Simulation summary

Formula & Symmetry & System & Functional & Bulk modulus [GPa] & measured \\
\hline
ZrRuFePb & F$\bar{4}$3m, cubic & - & r2SCAN & 181 & - \\
MoS$_{2}$ (molybdenum disulfide) & R$\bar{3}$m, rhombohedral & - & HSE06+D3(BJ) & 66 & MoS2 (P63/mmc): bulk modulus 53.4 GPa (powder, energy-dispersive synchrotron XRD in a diamond anvil cell) \\
Ca2YO3 & P-3m1 & - & PBEsol & 131 & - \\
La$_{2}$Pt$_{3}$Hg$_{3}$ & Amm2, orthorhombic & - & PET-OMAD-S (machine-learned potential) & 84 & - \\
W$_{2}$VS$_{5}$Te & P3m1, trigonal & keeping the W$_{2}$ZrS$_{5}$Te lattice & rVV10 & 35 & - \\
LuSc$_{5}$Se$_{4}$O$_{4}$ & P$\bar{1}$, triclinic & - & MACE-MPA-0 (machine-learned potential) & 63 & - \\
CsHgInCl6 & P312 & - & HSE06 & 19 & - \\
Cu$_{3}$Se$_{2}$ & R32, rhombohedral & - & SevenNet-l3i5 (machine-learned potential) & 69 & - \\
Y$_{2}$WMoGe$_{2}$C & Cm, monoclinic & - & SevenNet-0 (machine-learned potential) & 113 & - \\
full-Heusler MnCo$_{2}$Al & - & - & optB88-vdW & 197 & - \\
RuNi$_{3}$Cu$_{4}$ & P$\bar{4}$m2, tetragonal & - & PET-OMat-S (machine-learned potential) & 174 & - \\
PbCdSn2Se4 & Imma & - & PET-MAD-S 1.6 (machine-learned potential) & 51 & - \\
ZrHg$_{2}$Sb & I$\bar{4}$m2, tetragonal & - & PET-OMAD-S (machine-learned potential) & 90 & - \\
Mn$_{2}$Cd$_{5}$Ga & Pbam, orthorhombic & - & r2SCAN & 62 & - \\
Mn$_{4}$Co$_{2}$SiGe & P$\bar{4}$m2, tetragonal & - & PET-OMat-S (machine-learned potential) & 198 & - \\
Zr6CO2 & P-31m & - & PET-MAD-S 1.6 (machine-learned potential) & 140 & - \\
Al$_{6}$P$_{3}$AsSb$_{2}$ & P3m1, trigonal & keeping the Ga$_{6}$P$_{3}$AsSb$_{2}$ lattice & PET-MAD-S 1.6 (machine-learned potential) & 70 & - \\
Sc$_{4}$AsSe$_{4}$ & C2/m, monoclinic & keeping the Sc$_{4}$AsTe$_{4}$ lattice & r2SCAN & 25 & - \\
MoCoGaC & P6$_{3}$mc, hexagonal & - & PBEsol & 209 & - \\
PbTa$_{2}$O$_{6}$ (lead metatantalate) & P4/mmm, tetragonal & - & optB88-vdW & 214 & - \\
Co$_{2}$Pt$_{3}$ & R$\bar{3}$m, rhombohedral & - & PET-OMat-S (machine-learned potential) & 220 & - \\
Cs$_{2}$KNiF$_{6}$ & Fm$\bar{3}$m, cubic & - & PET-OMat-S (machine-learned potential) & 32 & - \\
Cd$_{6}$HgS$_{3}$Te$_{4}$ & R3m, rhombohedral & - & PET-MAD-S 1.6 (machine-learned potential) & 44 & - \\
SrIn & R-3m & started as R-3m & r2SCAN & 24 & - \\